DFT results

| crystal | symmetry | system | theory | remark | result | lab value |
|---|---|---|---|---|---|---|
| ordered Sn0.25Si0.75 | Imm2 | -0.8% strain applied along the [001] axis | hybrid DFT (HSE06) | - | longest distance from Si to its first shell of neighbours 2.551 Å; mean transverse strain 0.161 % | - |
| Ga2SiO5 | Cmcm | - | hybrid DFT (HSE06) | - | density 5.144 g/cm³; mean distance to the nearest neighbour 1.803 Å; lattice constant a 3.551 Å; lattice constant b 9.657 Å; lattice constant c 9.320 Å; mean distance from the Si site to its 6 nearest neighbours 1.794 Å | - |
| Cd2ZnSe3 | I-4m2 | at 6 GPa | MS2 | - | calculated smallest direct gap 1.216 eV | Cd2ZnSe3 (alloy, P63mc) at ambient pressure: band gap = 1.99 eV (295 K, photoluminescence) |
| ZnIn2SnO6 | R3 | +1.2% strain applied along the [0001] axis | PBEsol+D3 | - | volume 12.2 Å³ per atom | - |
| LaFe2C2 | I4/mmm | - | revTPSS | - | density of states within about 0.2 eV of the Fermi level 0.703 states/eV per atom | - |
| Ti2FeCoAl8 | I4/mmm | - | DFT (r2SCAN) | - | transverse speed of sound in a polycrystal 4.058 km/s; elastic Debye temperature 554.1 K | - |
| L12 NbRh3 | - | biaxial ε∥ = +1.5%, (110) plane | r2SCAN-L | - | volume 15.0 Å³ per atom | unstrained NbRh3 (Pm-3m): volume = 14.34 Å³/atom (diffraction) |
| LaSiAl | P6_3/mmc | at the lattice parameters of LaGaAl | hybrid DFT (HSE06) | - | calculated band gap 0.00 eV | - |
| LaHBrI | R3m | at 0.5 GPa | r2SCAN0 | - | calculated smallest direct gap 5.462 eV | - |
| TiMo2Al2 | P4/mbm | - | DFT (LDA) | - | formation energy -0.21 eV per atom | - |
| CoNiAg4 | P4/mmm | - | MACE-MPA-0 (machine-learned potential) | - | shear modulus (Hill average) 38.99 GPa; Young's modulus (Hill average) 104.2 GPa; elastic constant C11 184.5 GPa; elastic constant C12 55.28 GPa; elastic constant C13 89.83 GPa; elastic constant C33 120.4 GPa | - |
| K2RbErI6 | R3 | - | DFT (r2SCAN) | without LO-TO splitting | highest zone-center phonon 128 cm⁻¹ | - |
| Gd2MnCo2 | Immm | - | PBEsol+SOC | - | magnetic moment 2.21 μB per atom | - |
| CsVI3 | P63/mmc | - | hybrid DFT (HSE06) | not the ground state | formation energy -1.47 eV per atom | - |
| Rh3Ga2Al | P4/mmm | on the lattice of Co3Ga2Al | hybrid DFT (HSE06) | - | lowest optical phonon at the zone centre (negative if imaginary) 140.2 cm⁻¹ | - |
| RuRh4Al5 | P4/mmm | - | DFT-PBEsol | - | bulk modulus 214 GPa | - |
| Pd5Ge | C2/m | - | MACE-MPA-0 (machine-learned potential) | - | lowest optical phonon at the zone centre (negative if imaginary) 67.05 cm⁻¹ | - |
| LiSr2AgO4 | P4/mmm | - | PBEsol+U+D3(BJ) | - | hole mass (harmonic mean over directions) 0.970 m_e | - |
| LaNi2P2 | I4/mmm | - | DFT (LDA) | - | density of states within about 0.2 eV of the Fermi level 0.359 states/eV per atom | - |
| MoTa3 | Immm | at 8 GPa | hybrid DFT (HSE06) | without LO-TO splitting | highest zone-center phonon 230 cm⁻¹ | - |
| CsMgI3 | P6_3/mmc | - | PET-OMat-S (machine-learned potential) | - | lowest optical phonon at the zone centre (negative if imaginary) 10.89 cm⁻¹ | - |
| Fe2IrZn | P4/mmm | - | PBEsol+DMFT | - | largest lasting moment of a d shell in the paramagnet 2.316 μB; largest instantaneous moment of a d shell 2.602 μB | - |
| LuRhPt | Imma | - | DFT (r2SCAN) | - | formation energy -0.98 eV per atom | - |
| LiNbOsGe | F-43m | - | DFT-PBEsol | - | bulk modulus 196 GPa | - |